First-principles data

At the WC level, CrRuFeAl (space group F-43m) shows an atomic volume of 12.0 A^3/atom.
According to r2SCAN+rVV10+SOC, Fr3RbCu4 (space group Pmmm) has an atomic volume of 37.3 A^3/atom.
At the PET-OMat-S (machine-learned potential) level, BaBiCuTe2Se (space group Cmc21) shows an atomic volume of 31.3 A^3/atom.
At the r²SCAN level, wurtzite ZnTe (space group P63mc) (-2% strain applied along the [11-20] axis) shows an atomic volume of 28.3 A^3/atom. In the lab, unstrained ZnTe (P63mc) shows a volume of 27.59 Å³/atom (diffraction).
According to r²SCAN, Mg3HfRh8 (space group P3m1) has an atomic volume of 15.8 A^3/atom.
According to r²SCAN, RbZnAuTe2 (space group Cmme) (biaxial ε∥ = +2.4%, (010) plane) has an atomic volume of 34.6 A^3/atom.
At the PET-OMat-S (machine-learned potential) level, CdGeN2 (space group R-3m) shows an atomic volume of 16.9 A^3/atom.
According to rev-vdW-DF2, CdI2-type HfS2 (-1% strain applied along the [0001] axis) has an atomic volume of 21.8 A^3/atom.
At the SG4 level, AgInAl2Te4 (space group I-4) shows an atomic volume of 28.5 A^3/atom.
According to BEEF-vdW, ordered Cd0.6Hg0.4Se (space group Imm2) has an atomic volume of 31.1 A^3/atom.
At the r²SCAN level, Mg4Pt3In (space group P4/mmm) shows an atomic volume of 16.8 A^3/atom.
According to r²SCAN, LaAuO2 (space group Pnnm) has an atomic volume of 17.0 A^3/atom.
According to HSE06+D3(BJ), C12H16Cl4N2O6Pt (space group P-1) has an atomic volume of 11.2 A^3/atom. When C12H16Cl4N2O6Pt (P-1) is measured, the volume is 11.36 Å³/atom (173 K, diffraction).
According to r2SCAN+rVV10, GeP4S7 (space group P-3m1) has an atomic volume of 18.2 A^3/atom.
At the PBEsol level, MnZn6Ga6 (space group C2/m) shows an atomic volume of 15.4 A^3/atom.
At the r²SCAN level, TaW5Mo (space group Fmm2) shows an atomic volume of 16.1 A^3/atom.
According to MACE-MPA-0 (machine-learned potential), wurtzite-stannite Ag2HgSnSe4 (-2% strain applied along the [001] axis) has an atomic volume of 29.1 A^3/atom. In the lab, unstrained Ag2HgSnSe4 (Pmn21) shows a volume of 27.13 Å³/atom (diffraction).
According to HSE06, La2AgAuGa4 (space group Amm2) has an atomic volume of 21.3 A^3/atom.
At the SevenNet-l3i5 (machine-learned potential) level, Hf3Si2 (space group P4/mbm) shows an atomic volume of 18.1 A^3/atom.
At the PBEsol level, Ti3TaZn2C2 (space group P3m1) shows an atomic volume of 13.6 A^3/atom.
According to vdW-DF2, Ag2MgCl2Br2 (space group Cmmm) has an atomic volume of 27.3 A^3/atom.
According to r²SCAN, WCu5 (space group P-62m) has an atomic volume of 12.3 A^3/atom.
At the SOGGA level, BeHg4Se5 (space group I-4) (biaxial ε∥ = +0.8%, (100) plane) shows an atomic volume of 25.7 A^3/atom.
According to r2SCAN+rVV10, B2PAs (space group I-42d) (+1.6% strain applied along the [001] axis) has an atomic volume of 12.7 A^3/atom.
According to HSE06, rutile TiO2 (space group P42/mnm) has an atomic volume of 10.3 A^3/atom. In experiments on TiO2 (P42/mnm), the volume is 10.41 Å³/atom (diffraction).
At the r2SCAN+D3(BJ) level, C8H16N2O8S2 (space group P-1) (under 3 GPa) shows an atomic volume of 8.0 A^3/atom. When C8H16N2O8S2 (P-1) at ambient pressure is measured, the volume is 9.32 Å³/atom (295 K, diffraction).
According to r²SCAN, Na2NiH4 (space group I4/mmm) has an atomic volume of 9.6 A^3/atom.
At the PBEsol level, Au3VS3Te (space group R3m) shows an atomic volume of 24.8 A^3/atom.
According to PBEsol, Be3Zn3S4Te2 (space group P3m1) (biaxial ε∥ = -0.75%, (0001) plane) has an atomic volume of 19.1 A^3/atom.
At the MACE-MPA-0 (machine-learned potential) level, TiCo4Ir (space group F-43m) shows an atomic volume of 12.3 A^3/atom.
According to HISS, rutile SnO2 (+1.6% strain applied along the [110] axis) has an atomic volume of 11.9 A^3/atom. As measured, unstrained SnO2 (P42/mnm) has a volume of 11.91 Å³/atom (diffraction).
According to rVV10, C20H28S4 (space group P-1) (remark: doubtful: the cell isn't fully relaxed) has an atomic volume of 9.2 A^3/atom. Experimentally, it has a volume of 9.83 Å³/atom (293 K, diffraction).